Calculated properties

- TiMoCN (space group P3m1, #156), boron replacing carbon (site 2 of 2), substitution level 1/8: PET-MAD-S 1.6 (machine-learned potential) ΔE_sub 0.70 eV
- ordered NiSi0.25Ge0.75 (space group P21/m, #11): optB86b-vdW computed E_g 0.00 eV
- Bi3Se4 (space group R-3m, #166), antimony replacing bismuth (site 1 of 2), substitution level 1/12: r2SCAN+rVV10 (remark: doubtful) electronic density of states near the Fermi level (within about 0.4 eV) 0.331 states/eV per atom
- GeCSi6 (space group R3, #146), antimony replacing germanium, substitution level 1/4: GGA-PBE ΔE_sub 1.18 eV
- ordered AlSe0.5S0.5 (space group P-6m2, #187): PBE+D3(BJ) a-axis lattice constant 3.636 Å, unit-cell parameter c 15.99 Å
- alpha-cristobalite SiO2 (space group P41212, #92), neutral oxygen vacancy, 24-atom host supercell, O-rich regime: SevenNet-l3i5 (machine-learned potential) formation energy 5.26 eV
- Ge7C (space group P3m1): GGA-PBEsol electronic density of states near the Fermi level (within about 0.4 eV) 0.136 states/eV per atom
- L12-ordered CoPd3, neutral palladium-on-cobalt antisite defect, 32 atoms per supercell: GGA-PBE electronic density of states near the Fermi level (within about 0.4 eV) 1.411 states/eV per atom, DOS spin polarization near E_F -58.50 %, maximum atom-resolved spin moment 2.106 μ_B
- β-Si3N4 (space group P63/m, #176), carbon replacing nitrogen (site 1 of 2), substitution level 1/16: GGA-PBE computed largest energy gap near the Fermi level 2.532 eV, computed energy gap between occupied and unoccupied states 0.411 eV; vs experiment: undoped Si3N4 (amorphous): band gap = 5.0 eV (approximate value)
- ordered Ge1.5Si1.5N4 (space group P-6, #174), oxygen replacing nitrogen (next to 3 Ge), substitution level 1/16: SevenNet-0 (machine-learned potential) ΔE_sub -1.76 eV
- ordered Sc0.8In0.2N (space group Immm, #71): rev-vdW-DF2 directionally averaged hole effective mass (harmonic mean) 0.461 m₀
- NaHS (space group P21/m, #11), neutral hydrogen vacancy, 36 atoms per supercell: HSE computed largest energy gap near the Fermi level 2.864 eV, computed energy gap between occupied and unoccupied states 1.459 eV, net spin magnetic moment per cell 1 μ_B, maximum atom-resolved spin moment 0.501 μ_B
- ZrGeSi4N8 (space group F-43m): GGA-PBE direction-averaged optical dielectric constant 6.554, directionally averaged long-wavelength refractive index 2.560, birefringence Δn (n_e − n_o) 0.000
- CrZn2Te3 (space group Imm2, #44), (010)-oriented surface, 13.2 Å thick: GGA-PBE net spin moment 0.67 μB per atom
- Si2GeSn (space group R3m), As substituting for Sn, 1 in 7: AM05 (remark: doubtful: it includes the strain energy of another functional's geometry) ΔE_sub -0.02 eV
- Ba2SrPbTi4O12 (space group Cm): MACE-MPA-0 (machine-learned potential) maximum zone-centre vibrational frequency of the computational cell 780.6 cm⁻¹, BaSrTi2O6–BaPbTi2O6 mixing energy (Cm endmembers as reference) -1.292 meV per atom
- MgHg2S3 (space group P3m1, #156), (11-20)-oriented surface, 8.2 Å thick: HSE06@PBE electron affinity χ 4.29 eV
- AlAs, (110)-oriented surface, 6.0 Å thick: HSE computed E_g 0.97 eV; vs experiment: bulk AlAs (cubic, F-43m): band gap = 2.16 eV (indirect)
- orthorhombic Ba2SiO4, nitrogen replacing oxygen (3-fold site), substitution level 1/16: HSE computed largest energy gap near the Fermi level 2.809 eV, computed energy gap between occupied and unoccupied states 2.189 eV, net spin magnetic moment per cell 1 μ_B, maximum atom-resolved spin moment 0.547 μ_B
- Ta2NbN3 (space group P-62m): GGA-PBEsol E_form -1.35 eV per atom
- MoSeTe (space group P-3m1), sheet, 1 layer: DFT-LDA (remark: doubtful) valence band maximum below the vacuum level 5.10 eV
- 4H-SnS2, 2D slab, 2 monolayers: DFT-LDA valence band maximum below the vacuum level 6.82 eV; vs experiment: SnS2 (P-3m1): ionisation energy = 6.54 eV
- Cd2PCl (space group P3m1, #156), (11-20)-oriented surface, 8.6 Å thick: r²SCAN electron affinity χ 4.30 eV
- FePtNi (space group P3m1), (11-20) surface, 4.0 Å film: EAM (force field) specific surface energy 2.54 J/m²
- ZrNbO4 (space group P-4m2, #115), neutral niobium-on-zirconium antisite defect, 24-atom host supercell, chemical potentials taken from the elemental phases: GGA-PBE formation energy 3.25 eV
- ordered GeS0.5Se0.5 (space group P21/m, #11), 2D slab, 4 monolayers: HSE06@PBE computed direct band gap 1.747 eV; vs experiment: bulk GeS0.5Se0.5 (alloy, Pnma): smallest direct gap = 1.38 eV (polarised absorption and photoreflectance)
- ordered Mg0.5Zn0.5I2 (space group P2/m, #10): PBEsol+D3(BJ) directionally averaged hole effective mass (harmonic mean) 0.655 m₀
- AlN, (10-10)-oriented surface, 10.8 Å thick: revTPSS electron affinity χ 2.91 eV; vs experiment: AlN (wurtzite, P63mc): electron affinity = 1.9 eV (298 K)
- wurtzite InP (space group P63mc, #186): HSE06@PBE computed direct band gap 1.139 eV; vs experiment: InP (P63mc): band gap = 1.42 eV (nanostructure, 300 K, photoluminescence)
- Ta2O5 (space group Cmmm, #65), tungsten replacing tantalum, 12.5% W doping: GGA-PBE computed largest energy gap near the Fermi level 1.414 eV, computed energy gap between occupied and unoccupied states 0.000 eV; vs experiment: undoped Ta2O5 (Amm2): band gap = 4.0 eV (powder, diffuse reflectance)
- ZrSeTe (space group P3m1, #156), 2D slab, 2 monolayers: r²SCAN electron work function 4.98 eV
- LaSi2NbO8 (space group I-4m2, #119): GGA-PBEsol E_form -2.90 eV per atom